Simulation summary

HISS gives tetragonal UNCl (P4/nmm) a largest spin moment on one atom of 1.593 μB. BEEF-vdW predicts that tetragonal Li2MnSnSe4 (I-4) has a largest spin moment on one atom of 4.246 μB. GGA-PBEsol predicts that the (010) surface of TbH2O2Cl (P21/m) (5.4 Å film) (remark: not the ground state) has a largest spin moment on one atom of 5.823 μB. r²SCAN gives the (10-10) surface of CuPtF6 (R-3) (7.2 Å film) a largest spin moment on one atom of 0.969 μB. HSE predicts that Mo substituting for Nb in NbVO5 (Pmn21) (12.5% Mo) (remark: doubtful: differences from other cells or methods may come from unequal k-meshes, smearings or other settings) has a largest spin moment on one atom of 0.741 μB. r²SCAN predicts that Ca2RuAgO6 (R3) has a largest spin moment on one atom of 1.243 μB. When NiTiO3 (R-3) is measured, the ordered moment is 2.2 μB (trigonal, for Ni, 4.2 K). LDA+U predicts that ilmenite NiTiO3 (R-3) (remark: not the ground state) has a largest spin moment on one atom of 1.711 μB. r²SCAN gives rhombohedral RbCeS2 (R-3m) a largest spin moment on one atom of 0.980 μB. r2SCAN+rVV10 predicts that a V_Zn^0 center in rhombohedral Zn2CrAl3O8 (R-3m) (28-atom cell) (remark: doubtful: the run may have ended in a false, metastable or unconverged electronic or spin state) has a largest spin moment on one atom of 2.139 μB. r2SCAN+D3(BJ)-ATM predicts that a Zn_In center in trigonal InGa5S6 (P3m1) (1 in 4) has a largest spin moment on one atom of 0.089 μB. WC predicts that tetragonal K3CrO8 (I-42m) has a largest spin moment on one atom of 0.938 μB. HSE gives the (100) facet of tetragonal UCuPO (P4/nmm) (3.7 Å film) a largest spin moment on one atom of 1.648 μB. PBEsol+U predicts that triclinic Mg2CuTeO6 (P1) has a largest spin moment on one atom of 0.710 μB. GGA-PBEsol predicts that a V_C^0 center in tetragonal CsCuC2 (P42/mmc) (32-atom cell) (remark: doubtful: differences from other cells or methods may come from unequal k-meshes, smearings or other settings) has a largest spin moment on one atom of 0.935 μB. HSE06+D3(BJ) gives an ultrathin sheet of monoclinic Ti2VSn2S10 (C2/m) (2 layers) a largest spin moment on one atom of 1.067 μB. r²SCAN gives the (10-10) facet of hexagonal RbNiBr3 (P63/mmc) (6.3 Å film) (remark: not the ground state) a largest spin moment on one atom of 1.552 μB. vdW-DF-C09 gives an ultrathin sheet of monoclinic Mg2MnCl6 (C2/m) (2 layers) a largest spin moment on one atom of 4.593 μB. GGA-PBEsol gives a Pb_Tl center (site 1 of 2) in rhombohedral RbScTl2I6 (R3) (1 in 6) a largest spin moment on one atom of 0.443 μB. HSEsol gives the (0001) facet of D019 Co3Pt (6.1 Å film) a largest spin moment on one atom of 2.237 μB. As measured, NaLa2RuO6 (P21/c) has an ordered moment of 1.87 μB (for Ru, at 4 K, by neutron diffraction, on a powder). optB88-vdW predicts that double perovskite NaLa2RuO6 (remark: not the ground state) has a largest spin moment on one atom of 1.848 μB. HSE gives a Bi_Mo center in MoO3-II (P21/m) (12.5% Bi) (remark: doubtful: differences from other cells or methods may come from unequal k-meshes, smearings or other settings) a largest spin moment on one atom of 0.909 μB. mTASK predicts that HfVF6 (Fm-3m) has a largest spin moment on one atom of 2.839 μB. r²SCAN gives cubic MgV4S8 (F-43m) a largest spin moment on one atom of 1.491 μB. r²SCAN predicts that monoclinic Mn4SnO8 (C2/m) (remark: not the ground state) has a largest spin moment on one atom of 3.514 μB.